Calculated properties

Within Stillinger-Weber (force field), ordered ZnS0.8Te0.2 [I-4m2] (-4.5% biaxial strain in the (001) plane) is found to have a volume per atom of 21.1 Å³ per atom.

W2SSeTe2 [P3m1] (-3% biaxial strain in the (0001) plane) was studied in rev-vdW-DF2, where its volume per atom equals 21.2 Å³ per atom.

CuPt-ordered GaAlAs2 [R3m] (+1% biaxial strain in the (0001) plane) was studied in PW91, where its volume per atom equals 24.1 Å³ per atom.

Within PBE+D3(BJ), ordered Sb2Se1.5Te1.5 [C2/m] (at 1.5 GPa) is found to have a volume per atom of 28.3 Å³ per atom.

Within DFT (PBE), intermetallic Mg4CoCu [P6222] is found to have a volume per atom of 17.7 Å³ per atom.

Within DFT (PBE), intermetallic PtAgCuAl [F-43m] is found to have a volume per atom of 15.0 Å³ per atom.

Within DFT (PBEsol), Ni [Fm-3m] is found to have a volume per atom of 10.4 Å³ per atom. Measurements on it find a volume of 10.94 Å³/atom (293 K, diffraction).

monoclinic HfO2 (+2% uniaxial strain along [010]) was studied in DFT (PBE), where its volume per atom equals 11.9 Å³ per atom. When unstrained HfO2 (P21/c) is measured, the volume is 11.53 Å³/atom (diffraction).

zirconium nitride (ZrN) [P63/mmc] was studied in DFT (r2SCAN), where its volume per atom equals 12.1 Å³ per atom. In the lab, ZrN (Fm-3m) shows a volume of 11.99 Å³/atom (diffraction).

Within DFT (LDA), Ga2Tl2Se3Te [P3m1] is found to have a volume per atom of 28.1 Å³ per atom.

Fe2OF3 [Cmcm] (-1% biaxial strain in the (001) plane) was studied in PET-OMat-S (machine-learned potential) (remark: not the ground state), where its volume per atom equals 12.0 Å³ per atom.

Zr3HfO8 [Amm2] (+0.75% biaxial strain in the (001) plane) was studied in DFT (PBEsol), where its volume per atom equals 11.2 Å³ per atom.